trigonal B₃N₂As in P3m1 by GFN1-xTB (tight binding) → average volume per atom 8.4 Å³/atom
cubic AlHg₇ in Fm-3m, lattice fixed to that of Au₇Al by r²SCAN+SOC → computed energy gap 0.00 eV
Cs2NiH4 in I4/mmm by PBEsol → electron effective mass 0.55 m_0
hanawaltite (Hg₇O₃Cl₂) by HSE06 → a-axis length 6.549 Å, b 11.79 Å, lattice parameter c 14.73 Å, ρ 8.896 g cm⁻³, nearest-neighbor distance averaged over all atoms 2.231 Å, shortest O–neighbor distance in the first coordination shell 2.025 Å [experiment: a = 6.46, b = 11.777, c = 13.891 Å (diffraction, on the paper's own axes)]
monoclinic Te₂SeSO₈ in Cm, uniaxially strained by +0.5% along [010] by MN15 → computed energy gap 6.01 eV
monoclinic Ti₂TaS₂Se₄ in Cm, (001) biaxial strain, ε = -0.5% by HSEsol → DOS within ~0.2 eV of E_F 0.332 states/eV per atom
tetragonal Ga₂InZn₃Ru₈Ti₂ in I4/mmm by PBEsol → average volume per atom 13.8 Å³/atom
orthorhombic Cu₃NiO₆ in Cmmm by r²SCAN+rVV10 → DOS within ~0.2 eV of E_F 0.244 states/eV per atom, spin polarisation near the Fermi level -18.39 %, maximum site-projected spin moment 0.948 Bohr magnetons
orthorhombic Zn₂Hg₂CdS₅ in C222₁ by PBEsol → computed lowest direct band-gap energy E_dir 0.469 eV
hexagonal AgLuO₂ in P6₃/mmc, +2.25% shear, axes [0001] and [1-100] by PBEsol (remark: doubtful) → harmonic average of the effective mass of holes over crystal directions 1.256 m_0
Sc4BiSe3 in I4/mmm by SevenNet-0 (machine-learned potential) → formation energy -1.37 eV/atom
alpha-CO by MACE-MPA-0 (machine-learned potential) (remark: doubtful: it includes the strain energy of another functional's geometry) → formation energy -0.48 eV/atom
FePt3Ni12 in P4/mmm, at 6 GPa by PBEsol → DOS within ~0.4 eV of E_F 1.341 states/eV per atom, spin polarisation near the Fermi level -45.98 %, maximum site-projected spin moment 2.787 Bohr magnetons
hexagonal CoAuO₂ in P6₃/mmc, -2.25% axial strain along [0001] at fixed cross-section by r²SCAN+rVV10 → ΔE vs. the undeformed cell 8.728 meV atom⁻¹, uniaxial stress (tension positive) -11.88 GPa
SrPbLa2CoTe2O12 in R3, on the lattice of BaSrLa2CoTe2O12 by r²SCAN (remark: doubtful) → harmonic average of the effective mass of holes over crystal directions 7.774 m_0
cubic AuTlRb₂H₆ in Fm-3m by PBEsol → average volume per atom 15.0 Å³/atom
tetragonal CdCu₂SiSe₄ in I-42m by PBEsol → Debye temperature derived from elastic moduli 257.1 K
trigonal ordered IrAl₀.₅In₀.₅ in P-3m1 by MACE-MPA-0 (machine-learned potential) → K_0 199 GPa
cubic SiCl₄ in I-43m, at p = 1.5 GPa by PBEsol+D3(BJ) → average volume per atom 26.4 Å³/atom
rhombohedral Al₃S₂ in R-3m by RPA@r²SCAN → formation energy -0.55 eV/atom
tetragonal CuMn₄Hf₅ in P4/mmm by r²SCAN → net magnetization 0.93 μB/atom
monoclinic Ca₅P₈ in C2/m by r²SCAN → computed energy gap 1.42 eV
triclinic NbMnCdZnO₆ in P1, spin-unpolarized by HSE06 (remark: doubtful: it includes the strain energy of another functional's geometry) → total energy relative to the ferromagnetically initialized calculation 2791 meV per Mn atom
orthorhombic Co₂MnB₄ in Immm by HSE06 → DOS within ~0.2 eV of E_F 0.220 states/eV per atom, spin polarisation near the Fermi level -1.76 %, maximum site-projected spin moment 2.872 Bohr magnetons